Simulation summary

## D022-GaMn₃
PBEsol results
density of states within about 0.2 eV of the Fermi energy: 0.867 states/eV per atom
mean magnitude of the group velocity on the Fermi surface: 2.798 10⁵ m/s
degree of spin polarisation around EF: -48.56 %
max. atomic spin moment ms: 2.549 Bohr magnetons
lab value: ordered moment = 3 μB (powder, for Mn, neutron diffraction)

## ZnMgO₂ (Pmmn, No. 59)
LDA results
remark: doubtful: it includes the strain energy of another functional's geometry
formation energy from the elements: -2.33 eV per atom